First-principles data

At the Boltzmann equation in r²SCAN level, LaScTeO6 (P-31c) shows a Wigner coherence term as a fraction of the total lattice thermal conductivity at room temperature (r2SCAN, Boltzmann transport) of 5.24 %, a κL anisotropy (max/min) at room temperature from the r²SCAN phonon BTE of 1.20, a lowest principal lattice thermal conductivity at room temperature from the phonon Boltzmann equation with r2SCAN force constants of 5.15 W m-1 K-1, a mean relative phonon linewidth at room temperature (r2SCAN) of 1.4 % and an avg. lattice thermal conductivity (LTC) at room temperature with the r2SCAN meta-GGA of 5.82 W m-1 K-1.
At the Boltzmann equation in r²SCAN level, γ-LiBO₂ shows a Wigner coherence term as a fraction of the total lattice thermal conductivity at room temperature (r2SCAN, Boltzmann transport) of 1.34 %, a κL anisotropy (max/min) at room temperature from the r²SCAN phonon BTE of 1.09, a lowest principal lattice thermal conductivity at room temperature from the phonon Boltzmann equation with r2SCAN force constants of 34.68 W m-1 K-1, an average relative linewidth ⟨Γ/ω⟩ at room temperature from the r2SCAN phonon Boltzmann equation of 0.78 % and an avg. lattice thermal conductivity (LTC) at room temperature with the r2SCAN meta-GGA of 35.7 W m-1 K-1.
According to Boltzmann equation in r²SCAN, Y₃AlO₆ (Cmc2₁, orthorhombic) has a Wigner coherence term as a fraction of the total lattice thermal conductivity at room temperature (r2SCAN, Boltzmann transport) of 8.43 %, a lowest principal lattice thermal conductivity at room temperature from the phonon Boltzmann equation with r2SCAN force constants of 4.03 W m-1 K-1, an average relative linewidth ⟨Γ/ω⟩ at room temperature from the r2SCAN phonon Boltzmann equation of 1.81 % and a r2SCAN BTE lattice thermal conductivity at room temperature, averaged over x, y and z of 5.32 W m-1 K-1.
At the Boltzmann equation in r²SCAN level, Sr₂PrSbO₆ (P2₁/c, monoclinic) shows a Wigner coherence term as a fraction of the total lattice thermal conductivity at room temperature (r2SCAN, Boltzmann transport) of 16.81 %, a κL anisotropy (max/min) at room temperature from the r²SCAN phonon BTE of 1.21, a lowest principal lattice thermal conductivity at room temperature from the phonon Boltzmann equation with r2SCAN force constants of 2.29 W m-1 K-1, an average relative linewidth ⟨Γ/ω⟩ at room temperature from the r2SCAN phonon Boltzmann equation of 3.19 % and an avg. lattice thermal conductivity (LTC) at room temperature with the r2SCAN meta-GGA of 2.48 W m-1 K-1.
According to Boltzmann equation in r²SCAN+rVV10, Hg2GeSiP4 (I-4) has a Wigner coherence term as a fraction of the total lattice thermal conductivity at room temperature (r2SCAN, Boltzmann transport) of 2.14 %, a κL anisotropy (max/min) at room temperature from the r²SCAN phonon BTE of 1.19, a lowest principal lattice thermal conductivity at room temperature from the phonon Boltzmann equation with r2SCAN force constants of 2.39 W m-1 K-1, an average relative linewidth ⟨Γ/ω⟩ at room temperature from the r2SCAN phonon Boltzmann equation of 1.19 %, a r2SCAN BTE lattice thermal conductivity at room temperature, averaged over x, y and z of 2.69 W m-1 K-1 and an average lattice thermal conductivity at room temperature for a grain size of 20 nm (r2SCAN+rVV10) of 0.926 W m-1 K-1.
According to Boltzmann equation in r²SCAN, alpha-NaFeO2-type SrHfN₂ has a Wigner coherence term as a fraction of the total lattice thermal conductivity at room temperature (r2SCAN, Boltzmann transport) of 3.68 %, a κL anisotropy (max/min) at room temperature from the r²SCAN phonon BTE of 1.38, a lowest principal lattice thermal conductivity at room temperature from the phonon Boltzmann equation with r2SCAN force constants of 5.55 W m-1 K-1, a mean relative phonon linewidth at room temperature (r2SCAN) of 3.7 % and an avg. lattice thermal conductivity (LTC) at room temperature with the r2SCAN meta-GGA of 6.97 W m-1 K-1.
According to Boltzmann equation in r²SCAN, ZnAlBS₄ (I-4, tetragonal) has a Wigner coherence term as a fraction of the total lattice thermal conductivity at room temperature (r2SCAN, Boltzmann transport) of 0.62 %, a κL anisotropy (max/min) at room temperature from the r²SCAN phonon BTE of 1.24, a lowest principal lattice thermal conductivity at room temperature from the phonon Boltzmann equation with r2SCAN force constants of 13.32 W m-1 K-1, an average relative linewidth ⟨Γ/ω⟩ at room temperature from the r2SCAN phonon Boltzmann equation of 1.02 % and a r2SCAN BTE lattice thermal conductivity at room temperature, averaged over x, y and z of 14.37 W m-1 K-1.
At the Boltzmann equation in r²SCAN level, cubic antiperovskite Mg₃SbN shows a Wigner coherence term as a fraction of the total lattice thermal conductivity at room temperature (r2SCAN, Boltzmann transport) of 3.43 %, a κL anisotropy (max/min) at room temperature from the r²SCAN phonon BTE of 1.00, a lowest principal lattice thermal conductivity at room temperature from the phonon Boltzmann equation with r2SCAN force constants of 8.80 W m-1 K-1, an average relative linewidth ⟨Γ/ω⟩ at room temperature from the r2SCAN phonon Boltzmann equation of 1.42 %, a r2SCAN BTE lattice thermal conductivity at room temperature, averaged over x, y and z of 8.80 W m-1 K-1 and an isotropically averaged lattice contribution to the thermal conductivity for a crystallite size of 20 nm at room temperature (DFT, r2SCAN) of 4.33 W m-1 K-1.
According to Boltzmann equation in r²SCAN, gamma-Li₂BeSiO₄ has a Wigner coherence term as a fraction of the total lattice thermal conductivity at room temperature (r2SCAN, Boltzmann transport) of 4.07 %, a lattice thermal conductivity anisotropy κ_max/κ_min at room temperature (r2SCAN) of 1.46, a minimum over directions of the r2SCAN lattice thermal conductivity (LTC) at room temperature of 13.12 W m-1 K-1, a mean relative phonon linewidth at room temperature (r2SCAN) of 1.8 % and a r2SCAN BTE lattice thermal conductivity at room temperature, averaged over x, y and z of 15.47 W m-1 K-1.
At the Boltzmann equation in r²SCAN level, Sc₃GaO₆ (R-3, rhombohedral) shows a Wigner coherence term as a fraction of the total lattice thermal conductivity at room temperature (r2SCAN, Boltzmann transport) of 6.36 %, a κL anisotropy (max/min) at room temperature from the r²SCAN phonon BTE of 1.09, a lowest principal lattice thermal conductivity at room temperature from the phonon Boltzmann equation with r2SCAN force constants of 12.03 W m-1 K-1, an average relative linewidth ⟨Γ/ω⟩ at room temperature from the r2SCAN phonon Boltzmann equation of 1.53 % and an avg. lattice thermal conductivity (LTC) at room temperature with the r2SCAN meta-GGA of 12.7 W m-1 K-1.
At the Boltzmann equation in r²SCAN+rVV10 level, In₃AlP₄ (P-43m, cubic) shows a Wigner coherence term as a fraction of the total lattice thermal conductivity at room temperature (r2SCAN, Boltzmann transport) of 0.45 %, a κL anisotropy (max/min) at room temperature from the r²SCAN phonon BTE of 1.00, a lowest principal lattice thermal conductivity at room temperature from the phonon Boltzmann equation with r2SCAN force constants of 37.70 W m-1 K-1, an average relative linewidth ⟨Γ/ω⟩ at room temperature from the r2SCAN phonon Boltzmann equation of 0.51 % and a r2SCAN BTE lattice thermal conductivity at room temperature, averaged over x, y and z of 37.70 W m-1 K-1.
At the Boltzmann equation in r²SCAN level, orthorhombic LaFeO₃ (Pnma, orthorhombic) shows a Wigner coherence term as a fraction of the total lattice thermal conductivity at room temperature (r2SCAN, Boltzmann transport) of 13.66 % and an average relative linewidth ⟨Γ/ω⟩ at room temperature from the r2SCAN phonon Boltzmann equation of 3.52 %.
At the Boltzmann equation in r²SCAN level, RuAs₄ (C2/m, monoclinic) shows a Wigner coherence term as a fraction of the total lattice thermal conductivity at room temperature (r2SCAN, Boltzmann transport) of 0.18 % and an average relative linewidth ⟨Γ/ω⟩ at room temperature from the r2SCAN phonon Boltzmann equation of 0.28 %.
At the Boltzmann equation in r²SCAN level, Os₂Ge₃ (Pbcn, orthorhombic) shows a Wigner coherence term as a fraction of the total lattice thermal conductivity at room temperature (r2SCAN, Boltzmann transport) of 10.27 %, a κL anisotropy (max/min) at room temperature from the r²SCAN phonon BTE of 1.39, a lowest principal lattice thermal conductivity at room temperature from the phonon Boltzmann equation with r2SCAN force constants of 3.34 W m-1 K-1, an average relative linewidth ⟨Γ/ω⟩ at room temperature from the r2SCAN phonon Boltzmann equation of 1.33 % and an avg. lattice thermal conductivity (LTC) at room temperature with the r2SCAN meta-GGA of 3.87 W m-1 K-1.
According to Boltzmann equation in r²SCAN, Ca₄PdO₆ (R-3c, rhombohedral) has a Wigner coherence term as a fraction of the total lattice thermal conductivity at room temperature (r2SCAN, Boltzmann transport) of 13.84 %, a κL anisotropy (max/min) at room temperature from the r²SCAN phonon BTE of 1.57, a lowest principal lattice thermal conductivity at room temperature from the phonon Boltzmann equation with r2SCAN force constants of 3.46 W m-1 K-1, an average relative linewidth ⟨Γ/ω⟩ at room temperature from the r2SCAN phonon Boltzmann equation of 2.05 % and an avg. lattice thermal conductivity (LTC) at room temperature with the r2SCAN meta-GGA of 4.13 W m-1 K-1.
At the Boltzmann equation in r²SCAN level, MgNb2O6 (Pbcn) shows a Wigner coherence term as a fraction of the total lattice thermal conductivity at room temperature (r2SCAN, Boltzmann transport) of 10.00 %, a κL anisotropy (max/min) at room temperature from the r²SCAN phonon BTE of 1.65, a lowest principal lattice thermal conductivity at room temperature from the phonon Boltzmann equation with r2SCAN force constants of 4.95 W m-1 K-1, an average relative linewidth ⟨Γ/ω⟩ at room temperature from the r2SCAN phonon Boltzmann equation of 1.70 % and a r2SCAN BTE lattice thermal conductivity at room temperature, averaged over x, y and z of 6.12 W m-1 K-1.
At the Boltzmann equation in r²SCAN level, rhombohedral LaOF shows a Wigner coherence term as a fraction of the total lattice thermal conductivity at room temperature (r2SCAN, Boltzmann transport) of 3.00 %, a κL anisotropy (max/min) at room temperature from the r²SCAN phonon BTE of 1.64, a lowest principal lattice thermal conductivity at room temperature from the phonon Boltzmann equation with r2SCAN force constants of 4.98 W m-1 K-1, an average relative linewidth ⟨Γ/ω⟩ at room temperature from the r2SCAN phonon Boltzmann equation of 2.20 % and an avg. lattice thermal conductivity (LTC) at room temperature with the r2SCAN meta-GGA of 7.1 W m-1 K-1.
At the Boltzmann equation in r²SCAN level, MgZnS₂ (P-4m2, tetragonal) shows a Wigner coherence term as a fraction of the total lattice thermal conductivity at room temperature (r2SCAN, Boltzmann transport) of 0.53 %, a κL anisotropy (max/min) at room temperature from the r²SCAN phonon BTE of 1.26, a lowest principal lattice thermal conductivity at room temperature from the phonon Boltzmann equation with r2SCAN force constants of 15.03 W m-1 K-1, an average relative linewidth ⟨Γ/ω⟩ at room temperature from the r2SCAN phonon Boltzmann equation of 0.96 % and an avg. lattice thermal conductivity (LTC) at room temperature with the r2SCAN meta-GGA of 17.61 W m-1 K-1.
At the Boltzmann equation in r²SCAN level, tarbuttite (Zn₂(PO₄)(OH)) shows a Wigner coherence term as a fraction of the total lattice thermal conductivity at room temperature (r2SCAN, Boltzmann transport) of 10.32 %, a κL anisotropy (max/min) at room temperature from the r²SCAN phonon BTE of 1.88, a minimum over directions of the r2SCAN lattice thermal conductivity (LTC) at room temperature of 2.35 W m-1 K-1, an average relative linewidth ⟨Γ/ω⟩ at room temperature from the r2SCAN phonon Boltzmann equation of 3.41 % and a r2SCAN BTE lattice thermal conductivity at room temperature, averaged over x, y and z of 3.60 W m-1 K-1.
At the Boltzmann equation in r²SCAN+rVV10 level, SiSe2 (P21/c) shows a Wigner coherence term as a fraction of the total lattice thermal conductivity at room temperature (r2SCAN, Boltzmann transport) of 10.29 %, a κL anisotropy (max/min) at room temperature from the r²SCAN phonon BTE of 2.78, a vdW-corrected r2SCAN phonon thermal conductivity κph in the direction of poorest heat conduction at room temperature of 0.621 W m-1 K-1, a mode-averaged phonon linewidth normalized by frequency at room temperature in r2SCAN with van der Waals corrections of 1.3 % and a r2SCAN BTE lattice thermal conductivity at room temperature, averaged over x, y and z of 1.21 W m-1 K-1.
At the Boltzmann equation in r²SCAN level, LaBiO3 (R3c) shows a Wigner coherence term as a fraction of the total lattice thermal conductivity at room temperature (r2SCAN, Boltzmann transport) of 14.64 %, a κL anisotropy (max/min) at room temperature from the r²SCAN phonon BTE of 1.16, a minimum over directions of the r2SCAN lattice thermal conductivity (LTC) at room temperature of 2.33 W m-1 K-1, an average relative linewidth ⟨Γ/ω⟩ at room temperature from the r2SCAN phonon Boltzmann equation of 4.28 % and a r2SCAN BTE lattice thermal conductivity at room temperature, averaged over x, y and z of 2.58 W m-1 K-1.
At the Boltzmann equation in r²SCAN level, Cd₂ZnS₃ (Cmc2₁, orthorhombic) shows a Wigner coherence term as a fraction of the total lattice thermal conductivity at room temperature (r2SCAN, Boltzmann transport) of 0.99 %, a κL anisotropy (max/min) at room temperature from the r²SCAN phonon BTE of 1.11, a lowest principal lattice thermal conductivity at room temperature from the phonon Boltzmann equation with r2SCAN force constants of 8.14 W m-1 K-1, an average relative linewidth ⟨Γ/ω⟩ at room temperature from the r2SCAN phonon Boltzmann equation of 0.95 % and an avg. lattice thermal conductivity (LTC) at room temperature with the r2SCAN meta-GGA of 8.56 W m-1 K-1.
According to Boltzmann equation in r²SCAN, gamma-Ca₂SiO₄ (Pnma, orthorhombic) has a Wigner coherence term as a fraction of the total lattice thermal conductivity at room temperature (r2SCAN, Boltzmann transport) of 5.72 %, a κL anisotropy (max/min) at room temperature from the r²SCAN phonon BTE of 1.69, a minimum over directions of the r2SCAN lattice thermal conductivity (LTC) at room temperature of 5.28 W m-1 K-1, an average relative linewidth ⟨Γ/ω⟩ at room temperature from the r2SCAN phonon Boltzmann equation of 1.45 % and a r2SCAN BTE lattice thermal conductivity at room temperature, averaged over x, y and z of 7.44 W m-1 K-1.
According to Boltzmann equation in r²SCAN, Ba₂RuO₅ (I4mm, tetragonal) has a Wigner coherence term as a fraction of the total lattice thermal conductivity at room temperature (r2SCAN, Boltzmann transport) of 8.39 %, a κL anisotropy (max/min) at room temperature from the r²SCAN phonon BTE of 1.22, a lowest principal lattice thermal conductivity at room temperature from the phonon Boltzmann equation with r2SCAN force constants of 1.79 W m-1 K-1, an average relative linewidth ⟨Γ/ω⟩ at room temperature from the r2SCAN phonon Boltzmann equation of 3.50 % and an avg. lattice thermal conductivity (LTC) at room temperature with the r2SCAN meta-GGA of 1.91 W m-1 K-1.
According to Boltzmann equation in r²SCAN+rVV10, Bi₄In₂S₉ (P-3c1, trigonal) has a Wigner coherence term as a fraction of the total lattice thermal conductivity at room temperature (r2SCAN, Boltzmann transport) of 33.73 %, a κL anisotropy (max/min) at room temperature from the r²SCAN phonon BTE of 1.18, a lowest principal lattice thermal conductivity at room temperature from the phonon Boltzmann equation with r2SCAN force constants of 1.22 W m-1 K-1, an average relative linewidth ⟨Γ/ω⟩ at room temperature from the r2SCAN phonon Boltzmann equation of 5.39 % and a r2SCAN BTE lattice thermal conductivity at room temperature, averaged over x, y and z of 1.29 W m-1 K-1.
According to Boltzmann equation in r²SCAN+D4, SiTe (Pnma, orthorhombic) has a Wigner coherence term as a fraction of the total lattice thermal conductivity at room temperature (r2SCAN, Boltzmann transport) of 2.00 % and an average relative linewidth ⟨Γ/ω⟩ at room temperature from the r2SCAN phonon Boltzmann equation of 1.50 %.
According to Boltzmann equation in r²SCAN, monoclinic AlNbO₄ has a Wigner coherence term as a fraction of the total lattice thermal conductivity at room temperature (r2SCAN, Boltzmann transport) of 2.35 %, a κL anisotropy (max/min) at room temperature from the r²SCAN phonon BTE of 1.44, a lowest principal lattice thermal conductivity at room temperature from the phonon Boltzmann equation with r2SCAN force constants of 14.72 W m-1 K-1, a mean relative phonon linewidth at room temperature (r2SCAN) of 1.3 % and a r2SCAN BTE lattice thermal conductivity at room temperature, averaged over x, y and z of 17.06 W m-1 K-1. Measurements on it find a thermal conductivity of 2 W/(m K) (polycrystal, 90.6% dense, 298 K, laser flash with DSC heat capacity).
According to Boltzmann equation in r²SCAN+rVV10, ZnAlAsS (R3m, rhombohedral) has a Wigner coherence term as a fraction of the total lattice thermal conductivity at room temperature (r2SCAN, Boltzmann transport) of 0.51 %, a κL anisotropy (max/min) at room temperature from the r²SCAN phonon BTE of 1.05, a lowest principal lattice thermal conductivity at room temperature from the phonon Boltzmann equation with r2SCAN force constants of 19.00 W m-1 K-1, an average relative linewidth ⟨Γ/ω⟩ at room temperature from the r2SCAN phonon Boltzmann equation of 0.98 % and a r2SCAN BTE lattice thermal conductivity at room temperature, averaged over x, y and z of 19.63 W m-1 K-1.
At the Boltzmann equation in r²SCAN level, UWO₅ (P222₁, orthorhombic) shows a Wigner coherence term as a fraction of the total lattice thermal conductivity at room temperature (r2SCAN, Boltzmann transport) of 3.30 % and a mean relative phonon linewidth at room temperature (r2SCAN) of 1.7 %.
At the Boltzmann equation in r²SCAN level, Li₂GeO₃ (Cmc2₁, orthorhombic) shows a Wigner coherence term as a fraction of the total lattice thermal conductivity at room temperature (r2SCAN, Boltzmann transport) of 2.66 %, a κL anisotropy (max/min) at room temperature from the r²SCAN phonon BTE of 1.74, a lowest principal lattice thermal conductivity at room temperature from the phonon Boltzmann equation with r2SCAN force constants of 9.83 W m-1 K-1, an average relative linewidth ⟨Γ/ω⟩ at room temperature from the r2SCAN phonon Boltzmann equation of 1.46 % and an avg. lattice thermal conductivity (LTC) at room temperature with the r2SCAN meta-GGA of 12.99 W m-1 K-1.
At the Boltzmann equation in r²SCAN+rVV10 level, Cu₂CdSnTe₃Se (Cm, monoclinic) shows a Wigner coherence term as a fraction of the total lattice thermal conductivity at room temperature (r2SCAN, Boltzmann transport) of 2.12 %, a κL anisotropy (max/min) at room temperature from the r²SCAN phonon BTE of 1.22, a lowest principal lattice thermal conductivity at room temperature from the phonon Boltzmann equation with r2SCAN force constants of 3.71 W m-1 K-1, a mode-averaged phonon linewidth normalized by frequency at room temperature in r2SCAN with van der Waals corrections of 2.3 % and a r2SCAN BTE lattice thermal conductivity at room temperature, averaged over x, y and z of 4.22 W m-1 K-1.
According to Boltzmann equation in r²SCAN, α-Al2O3 (R-3c) has a Wigner coherence term as a fraction of the total lattice thermal conductivity at room temperature (r2SCAN, Boltzmann transport) of 1.71 %, a lattice thermal conductivity anisotropy κ_max/κ_min at room temperature (r2SCAN) of 1.1, a minimum over directions of the r2SCAN lattice thermal conductivity (LTC) at room temperature of 34.67 W m-1 K-1, a mean relative phonon linewidth at room temperature (r2SCAN) of 0.7 % and a r2SCAN BTE lattice thermal conductivity at room temperature, averaged over x, y and z of 35.85 W m-1 K-1. When it is measured, the thermal conductivity is 30 W/(m K) (hexagonal).